[DFT-PBE] Ag6STeI2 in C2, -0.75% strain applied along the [001] axis: longest center-to-vertex distance in the Ag coordination polyhedron = 3.056 angstrom, mean transverse strain ε_trans = 0.359 %
[MACE-MPA-0 (machine-learned potential)] In3Ga2PSb4 in R3m: mean atomic volume = 31.5 Å^3/atom
[PBE+U] Ag4CrO4 in Cmcm: formation enthalpy = -0.74 eV per atom
[DFT-PBEsol] TaNbO5 in Pm (remark: doubtful): electron band mass = 0.54 m_0
[GFN1-xTB (tight binding)] WTiSSe3 in P3m1, ε_biax = +3% in the (0001) plane, all other strains zero: density of states within about 0.2 eV of the Fermi energy = 0.325 states/eV per atom, energy difference ΔE with respect to the unstrained lattice = 16.34 meV/atom, direction-averaged in-plane stress σ_ip (positive for tension) = 4.516 GPa
[DFT-PBE] NbHfC2 in R-3m: ρ = 10.34 g cm⁻³, mean distance to the closest neighbouring atom = 2.268 angstrom, a = 3.221 angstrom, length of lattice vector c = 15.84 angstrom, average of the 6 shortest interatomic distances from the Hf site = 2.307 angstrom
[PBE+D3(BJ)] WReSnSe6 in Cm, biaxial ε_∥ = +1%, (001) plane: mean atomic volume = 21.7 Å^3/atom
[revPBE] GeSi3O8 in C2, ε_biax = +1.6% in the (001) plane, all other strains zero: calculated energy gap = 4.97 eV
[AIREBO (force field)] C (carbon), two-dimensional structure, strained +1.2% along both in-plane axes: energy difference ΔE with respect to the unstrained lattice = 9.523 meV/atom, mean in-plane 2D stress (positive = tensile) = 4.854 N/m
[DFT-PBEsol] Hg2AsI in R3m, biaxial ε_∥ = +0.8%, (0001) plane: mean atomic volume = 33.8 Å^3/atom
[DFT-PBE] AsAlNP in R3m: softest optical mode frequency at q = 0 (negative if unstable) = 118.3 cm-1
[DFT (r2SCAN)] TiO2 (titania) in Pnma (remark: doubtful: it includes the strain energy of another functional's geometry): formation enthalpy = -3.29 eV per atom [expt.: TiO2 (rutile, P42/mnm): formation enthalpy -945 kJ/mol (298.15 K)]
[DFT-PBEsol] Ga2AlN3 in P3m1, at 12 GPa: harmonic mean of the directional hole effective masses = 0.651 m_0
[DFT-PBEsol] GeSi2 in I-4m2, +1% strain applied along the [001] axis: electron band mass = 0.27 m_0
[DFT-PBE] NiAs-type MgSe in P63/mmc: calculated energy gap = 2.25 eV [expt.: MgSe (zinc blende, F-43m): band gap 4.05 eV (300 K)]
[PET-MAD-S 1.6 (machine-learned potential)] SiGe7 in Amm2, +1% strain applied along the [010] axis: softest optical mode frequency at q = 0 (negative if unstable) = 60.62 cm-1
[DFT (LDA)] In2Ga in Fmmm, Fmmm configuration: mean atomic volume = 22.3 Å^3/atom
[DFT (LDA)] CaCo2O4 in Cmcm: a = 2.896 angstrom, b lattice parameter = 9.329 angstrom, length of lattice vector c = 9.346 angstrom, ρ = 5.837 g cm⁻³, mean distance to the closest neighbouring atom = 1.921 angstrom, min. Co–1NN distance = 1.835 angstrom
[Stillinger-Weber (force field)] Mo2SeS3, sheet, +1.6% uniaxial strain along a shortest lattice vector, other dimensions held: energy difference ΔE with respect to the unstrained lattice = 2.346 meV/atom, 2D uniaxial stress σ (positive in tension) = 1.589 N/m
[RPBE] GaS (gallium(II) sulfide), two-dimensional structure, strained +2.4% along both in-plane axes: energy difference ΔE with respect to the unstrained lattice = 8.430 meV/atom, mean in-plane 2D stress (positive = tensile) = 1.964 N/m
[MACE-MPA-0 (machine-learned potential)] B1 cadmium telluride: G_VRH = 18.98 GPa, Young's modulus E in the Hill approximation = 49.82 GPa, E − E_WZ = 179.9 meV/atom, isotropic Poisson ratio (VRH) = 0.312, longitudinal sound velocity v_l (polycrystalline) = 3.180 km/s, transverse acoustic velocity v_T in polycrystalline form = 1.662 km/s [expt.: CdTe (F-43m): shear modulus 14.2 GPa; CdTe (zincblende, F-43m): Young's modulus 37 GPa, Poisson's ratio 0.41, longitudinal speed of sound 3.35 km/s, transverse speed of sound 1.7 km/s (300 K)]
[PET-OMat-S (machine-learned potential)] Fe2Co2Pt3 in I4mm: G_VRH = 75.16 GPa, Young's modulus E in the Hill approximation = 199.5 GPa, elastic tensor component C11 = 305.7 GPa, elastic tensor component C12 = 99.41 GPa, elastic tensor component C13 = 166.4 GPa, elastic tensor component C33 = 258.4 GPa
[DFT-PBEsol] Ta in Im-3m: density of states within about 0.2 eV of the Fermi energy = 1.329 states/eV per atom, Fermi velocity averaged over the Fermi surface = 6.071 10⁵ m/s
[PET-OMAD-S (machine-learned potential)] hexagonal diamond Si in P63/mmc, +2.4% uniaxial strain along [0001], other dimensions held (remark: without LO-TO splitting): maximum zone-center phonon frequency (no LO-TO splitting) = 491 cm-1 [expt.: unstrained Si (4-layer polytype, P63/mmc): highest zone-centre phonon 516 cm⁻¹ (powder, Raman at room temperature)]